DFT results

Calculations on the Na-Zn compound NaZn2 [P6/mmm] (P = 8 GPa) with DFT-LDA yield a computed band gap of 0.0 eV.
With AM05, we obtain for bismuth lanthanum oxide (BiLaO3) [R3c] (P = 5 GPa) a computed band gap of 3.3 eV.
With HSE06@PBE, we obtain for wurtzite AlN [P6_3mc] (-0.5% (0001) biaxial strain) a computed band gap of 5.5 eV. Experiment gives unstrained AlN (wurtzite, P63mc) a band gap of 6.28 eV (300 K).
Calculations on tantalum manganese boride (TaMnB2) [Amm2] (+1.5% (010) biaxial strain) with DFT (PBEsol) yield a computed band gap of 0.0 eV.
Calculations on ScB5P6 [Amm2] (using the AlB5P6 cell parameters) with r²SCAN+D3(BJ)+SOC yield a computed band gap of 0.0 eV.
With r2SCAN meta-GGA, we obtain for an atomically thin sheet of ZrPI (under an in-plane biaxial strain of +1%) a computed band gap of 2.1 eV.
With DFT (PBE), we obtain for C54 TiSi2 (+1.2% (001) biaxial strain) a computed band gap of 0.0 eV. Experimentally, unstrained TiSi2 (face-centred orthorhombic, Fddd) has a band gap of 0 eV (a metal, no gap).
With r²SCAN+rVV10, we obtain for tantalum iron germanide (TaFeGe) [P-62m] (ferromagnetic order) (remark: doubtful: it relaxed to a cell whose proportions differ from the given one's by over 8%) a computed band gap of 0.0 eV.
With HSE06@PBE, we obtain for HfGeSi2O8 [Imm2] (+2% (001) biaxial strain, out-of-plane dimension fixed) a computed band gap of 4.3 eV.
Calculations on tin zirconium titanium oxide (Sn2ZrTiO6) [P4/mmm] with HSE06 hybrid DFT yield a computed band gap of 2.5 eV.
Calculations on wurtzite CuCl with AM05 yield a computed band gap of 1.1 eV. In the lab, CuCl (F-43m) shows a band gap of 3.39 eV (2 K).
With PW91, we obtain for the Ti-W-Ru compound TiWRu2 [P4/mmm] (-1.5% (001) biaxial strain) a computed band gap of 0.0 eV.
With LAK, we obtain for the Mo-Ru-Cu compound Mo2RuCu [P4mm] (using the Ti2RuCu cell parameters) a computed band gap of 0.0 eV.
With optB86b-vdW, we obtain for stannite Cu2MnSnSe4 [I-42m] a computed band gap of 0.0 eV. Experiment gives Cu2MnSnSe4 (kesterite, I-4) a band gap of 0.88 eV (direct).
Calculations on GeSiN2O [P2_1] (+1.5% (100) biaxial strain) with r2SCAN meta-GGA yield a computed band gap of 4.3 eV.
Calculations on manganese nickel phosphide (MnNiP) [P-62m] (+0.8% (11-20) biaxial strain) with DFT (PBE) yield a computed band gap of 0.0 eV.
Calculations on GaAlB2N4 [Amm2] (+2% [100] uniaxial strain, lateral dimensions fixed) with GW (G₀W₀@PBE) yield a computed band gap of 4.4 eV.
Calculations on Na6SbPTe8 [Amm2] with HSE06 hybrid DFT yield a computed band gap of 0.4 eV.
Calculations on Ti2WC2Si [P6_3mc] with LAK yield a computed band gap of 0.0 eV.
Calculations on indium gallium oxide (InGaO3) [R32] with DFT (PBEsol) yield a computed band gap of 1.4 eV. As measured, InGaO3 (β-Ga2O3 type, C2/m) has a band gap of 3.3 eV (approximate).
Calculations on cubic SrZrO3 with GW (G₀W₀@LDA) yield a computed band gap of 5.3 eV.
Calculations on HgGeSe2 [Pmn2_1] (+2.4% (001) biaxial strain) with GW (G₀W₀@PBE) (remark: doubtful) yield a computed band gap of 0.8 eV.
Calculations on SnSi2O6 [C2] (+3% uniaxial deformation along [100]) with HSE06 hybrid DFT yield a computed band gap of 5.2 eV.
Calculations on nickel fluoride (NiF2) [P4_2/mnm] (using the VF2 cell parameters) with r2SCAN meta-GGA yield a computed band gap of 2.8 eV. Measurements on unstrained NiF2 (P42/mnm) find a band gap of 9.0 eV.
With DFT (PBEsol), we obtain for GaAlO3 [R32] (+1.5% biaxial strain in the (0001) plane, other dimensions held) a computed band gap of 3.6 eV. In experiments on GaAlO3 (alloy, R-3c), the band gap is 6.45 eV (film, XPS energy-loss onset).
With GFN1-xTB (tight binding), we obtain for Ag2Br3 [R-3c] a computed band gap of 0.0 eV.
Calculations on GeSi2O6 [C222] (+0.75% biaxial strain in the (001) plane) with HSE06@PBE yield a computed band gap of 6.4 eV.
Calculations on ScPb2PS6 [Fm-3m] with SCAN yield a computed band gap of 0.0 eV.
Calculations on lithium tantalum niobium oxide (Li2TaNbO6) [C2] (+1% (100) biaxial strain) with HSE06@PBE yield a computed band gap of 5.8 eV.
With WC, we obtain for TiSi3O8 [P3] (P = 1.5 GPa) a computed band gap of 4.2 eV.
Calculations on 2H delafossite CuGaO2 with HSE06 hybrid DFT yield a computed band gap of 2.4 eV. Experiment gives CuGaO2 (phase not stated) an optical gap of 3.6 eV (direct absorption edge, at F and L points).
Calculations on the Ag-Cu-Sn compound AgCu2Sn [P4/mmm] with DFT-LDA yield a computed band gap of 0.0 eV.